DFT results

InZn2 [R-3m, no. 166] was studied in DFT (LDA), where its calculated energy band gap equals 0.00 eV. Within PBEsol+SOC, VRe [Pm-3m, no. 221] is found to have a volume per atom of 13.6 A^3/atom. Within DFT-PBEsol, SrPtNi [Imma, no. 74] is found to have an elastic Debye temperature θD of 270.6 K. cubic lanthanum dihydride was studied in DFT-r2SCAN, where its resistivity ρ at 300 K equals 21.4 micro-ohm cm. In the lab, it shows a resistivity of 30 μΩ cm (295 K). MnCo5Pd2 [I4/mmm, no. 139] was studied in DFT-r2SCAN, where its minimum optical phonon frequency ω_min at the Γ point (imaginary modes negative) equals 87.58 cm⁻¹. CuAu-ordered GaAlN2 [P-4m2] (at 16 GPa) was studied in PET-OMAD-S (machine-learned potential), where its volume per atom equals 10.2 A^3/atom. SnGe5P6 [Cm, no. 8] was studied in r2SCAN+D3(BJ), where its volume per atom equals 22.5 A^3/atom. Sc2Te [I4/mmm, no. 139] ((001) plane strained biaxially by +3%, remaining dimensions unchanged) was studied in DFT-PBEsol (remark: without LO-TO splitting), where its top zone-centre optical mode equals 268 cm⁻¹. Within PBEsol+DMFT, AgMnInTe3 [P1, no. 1] (-3% (100) biaxial strain) is found to have a largest paramagnetic-state d-shell local moment at long times of 4.784 μB and a largest instantaneous d-electron local moment of 4.807 μB. TiSi2C3 [P3m1] (-1% uniaxial strain along [0001]) was studied in PET-OMat-S (machine-learned potential), where its volume per atom equals 11.4 A^3/atom. Br2ICl [C2/m, no. 12] was studied in r2SCAN+D3(BJ) (remark: doubtful: it relaxed to a cell whose proportions differ from the given one's by over 8%), where its volume per atom equals 33.0 A^3/atom. Hf3S5Se [Cm, no. 8] was studied in DFT-r2SCAN (remark: doubtful), where its CBM effective mass equals 0.60 m₀. Within DFT-r2SCAN, Ti2WAu [Ama2, no. 40] is found to have a volume per atom of 16.2 A^3/atom. Within DFT-HSE06, TlInSeCl6 [I-4, no. 82] is found to have a calculated energy band gap of 2.92 eV. Within DFT-HSE06, Ba3LaC4 [I4/mmm, no. 139] (fixed Ba3LaO4 cell) (remark: doubtful: a missing or small moment may come from starting with too little spin, or none) is found to have a density of states within about 0.2 eV of the Fermi energy of 0.610 states/eV per atom. La2PtSi3 [Imm2] was studied in BLYP, where its calculated energy band gap equals 0.00 eV. Sr2CdSb2 [Cmc2_1, no. 36] (+1% uniaxial deformation along [001], cell otherwise fixed) was studied in DFT-r2SCAN (remark: without LO-TO splitting), where its top zone-centre optical mode equals 150 cm⁻¹. Sc4SbTe4 [C2/m, no. 12] was studied in DFT (LDA) (remark: doubtful: it includes the strain energy of another functional's geometry), where its ΔEf equals -1.19 eV atom⁻¹. BaCrF6 [R-3m] was studied in r2SCAN+SOC, where its highest spin moment of any atom equals 1.999 μB and its maximum on-site orbital magnetic moment (absolute value) equals 0.155 μB. Within optB88-vdW, Cu2AuBiSe4 [I-42m, no. 121] is found to have a density of states within about 0.4 eV of the Fermi energy of 0.608 states/eV per atom. RbK2ScCl6 [R-3, no. 148] was studied in DFT-PBEsol, where its minimum optical phonon frequency ω_min at the Γ point (imaginary modes negative) equals 56.95 cm⁻¹, its ε∞ (isotropic average) equals 2.606, its zero-frequency electronic refractive index (directional average) equals 1.614 and its birefringence n∥ − n⊥ relative to the optic axis equals 0.022. HfTa2VC2 [Pm, no. 6] (fixed TiTa2VC2 cell) was studied in DFT-PBEsol, where its total EPC strength λ equals 0.176 and its electronic MFP λe (T = 300 K) equals 12.41 nm. Within r2SCAN+D3(BJ), HfPt3S8 [P-3m1, no. 164] is found to have a ΔEf of -0.86 eV atom⁻¹. AuGaSn [F-43m, no. 216] was studied in r2SCAN+rVV10, where its ΔEf equals -0.11 eV atom⁻¹.